We ran MACE-MPA-0 (machine-learned potential) on MnGe3S2Se2 (No. 44) ((001) in-plane biaxial strain of +3%) and found that its strain energy Es is 17.23 meV atom⁻¹ and its average of the two in-plane principal stresses (tension taken as positive) is 4.164 GPa.
When CsCl-type CoAl (at p = 2.5 GPa) is calculated with BLYP, the DOS within ~0.2 eV of EF is 0.463 states/eV per atom.
When LaCu2Sn2 (No. 129) is calculated with r²SCAN, the lattice parameter a is 4.492 Å, the c is 10.64 Å, the mass density is 7.784 g/cm^3, the average nearest-neighbour interatomic distance is 2.756 Å, the shortest La–neighbor distance in the first coordination shell is 3.396 Å and the distance from lanthanum to the furthest atom in its first coordination sphere is 3.570 Å. Measurements on it find a = 4.485, c = 10.523 Å (CaBe2Ge2 type).
When ZnGeAs2 (No. 160) is calculated with r²SCAN, the DOS within ~0.2 eV of EF is 0.122 states/eV per atom.
We ran GGA-PBE on BaPbTi2O6 (No. 38) (remark: doubtful: it includes the strain energy of another functional's geometry) and found that its heat of formation is -2.7 eV per atom.
When a two-dimensional (2D) nanosheet of SnSO4 (biaxial in-plane strain ε = -1%) is calculated with HSE06@PBE, the E_vac − E_CBM is 3.3 eV.
When AlYO3 (P3m1) (+1% biaxial strain in the (0001) plane) is calculated with GGA-PBEsol, the wavenumber of the lowest-lying optical phonon at the Brillouin zone centre (negative if imaginary) is 141.8 cm-1 and the mean electronic dielectric constant ε∞ is 4.142. Measurements on unstrained AlYO3 (orthorhombic distorted perovskite (Pbnm), Pnma) find an electronic permittivity of 3.677 (single crystal, along a, 300 K, spectroscopic ellipsometry).
We ran r²SCAN on Pb2ZrTiO6 (No. 99) (uniaxial strain ε = +1.5% along [100]) (remark: doubtful) and found that its directionally averaged hole effective mass (harmonic mean) is 0.533 m₀.
We ran PBE+D3(BJ) on AgInS2 (No. 166) (in the unit cell of AgBiS2) and found that its calculated band gap is 0.0 eV. When unstrained AgInS2 (phase not stated) is measured, the band gap is 1.9 eV (300 K, thermal gap).
When a two-dimensional (2D) nanosheet of W3S4Se2 (biaxial in-plane strain ε = +4.5%) is calculated with HSE (remark: doubtful), the ionization potential is 5.5 eV.
We ran GGA-PBE on MgGaCH (No. 123) and found that its heat of formation is 0.5 eV per atom.
We ran PET-OMAD-S (machine-learned potential) on CdSnSeTe (No. 156) (in the unit cell of CdZnSeTe) (remark: without LO-TO splitting) and found that its maximum zone-center phonon frequency (no LO-TO splitting) is 224 cm-1.
We ran PBE+D3(BJ) on monoclinic InSe (No. 12) (at p = 0.5 GPa) (remark: doubtful: this method may have relaxed the cell to another structure than the given one; without LO-TO splitting) and found that its maximum zone-center phonon frequency (no LO-TO splitting) is 209 cm-1. As measured, InSe (gamma (layered), R3m) at ambient pressure has a highest zone-centre phonon of 227 cm⁻¹ (Raman).
We ran PET-OMat-S (machine-learned potential) on Ti2Ta2Al5Ni (No. 99) and found that its incompressibility is 133 GPa.
When Na3CoB3O7 (No. 2) is calculated with PBE+U, the max. atomic spin moment ms is 2.700 μB.
We ran MACE-MPA-0 (machine-learned potential) on Co3NiGeSi3 (No. 146) and found that its mean atomic volume is 11 Å³ per atom.
We ran GGA-PBEsol on HfSiO4 (F-43m) (-1.5% biaxial strain in the (001) plane) and found that its calculated lowest direct band-gap energy E_dir is 5.715 eV.
We ran PET-OMAD-S (machine-learned potential) on Ag2CuIn (No. 156) (remark: without LO-TO splitting) and found that its maximum zone-center phonon frequency (no LO-TO splitting) is 212 cm-1.
We ran GGA-PBEsol on Zn3S2Se (No. 44) (under biaxial strain of -3% in the (010) plane, other dimensions fixed) and found that its εs is 9.
When Ca6ZnCoTi2O12 (R32) is calculated with rigid-ion Morse (force field) (remark: without LO-TO splitting), the maximum zone-center phonon frequency (no LO-TO splitting) is 801 cm-1.
We ran LDA on vacancy-ordered double perovskite K2PtBr6 (under biaxial strain of +3% in the (001) plane, other dimensions fixed) and found that its strain energy Es is 6.403 meV atom⁻¹ and its average of the two in-plane principal stresses (tension taken as positive) is 1.194 GPa.
We ran GGA-PBEsol on Co5PdNi4 (P3m1) and found that its lattice parameter a is 2.503 Å, its c is 20.09 Å, its mass density is 9.688 g/cm^3 and its average nearest-neighbour interatomic distance is 2.433 Å.
When ScGe2SbTe5 (No. 156) is calculated with LDA (remark: doubtful: it includes the strain energy of another functional's geometry), the heat of formation is -0.4 eV per atom.
We ran rSCAN on body-centered cubic Na and found that its DOS within ~0.2 eV of EF is 0.450 states/eV per atom and its average Fermi velocity is 11.08 10⁵ m/s.
We ran HSE06@PBE on ZnAl2S4 (No. 227) (uniaxially strained by +1.6% along [110], zero transverse strain) and found that its calculated lowest direct band-gap energy E_dir is 3.301 eV.
We ran GGA-PBEsol on TiWO5 (No. 31) ((010) in-plane biaxial strain of +0.5%) and found that its strain energy Es is 0.671 meV atom⁻¹ and its average of the two in-plane principal stresses (tension taken as positive) is 1.944 GPa.
When Ge2HfSnO6 (No. 107) (at p = 6 GPa) is calculated with PW91+U, the calculated lowest direct band-gap energy E_dir is 2.564 eV.
When PtNiSi2 (No. 99) is calculated with PET-OMat-S (machine-learned potential), the heat of formation is -0.5 eV per atom.
When In3Al2GaP3As3 (No. 8) (uniaxial strain ε = -1% along [001]) is calculated with GLLB-SC, the directionally averaged hole effective mass (harmonic mean) is 0.232 m₀.
When orthorhombic NiSi (No. 62) is calculated with LAK, the DOS within ~0.2 eV of EF is 0.273 states/eV per atom.
We ran GGA-PBE on ZrGeSi2O8 (No. 6) and found that its mean atomic volume is 10 Å³ per atom.
When a two-dimensional (2D) nanosheet of VS2 (in the unit cell of WS2) is calculated with GGA-PBEsol, the wavenumber of the lowest-lying optical phonon at the Brillouin zone centre (negative if imaginary) is 205.0 cm-1.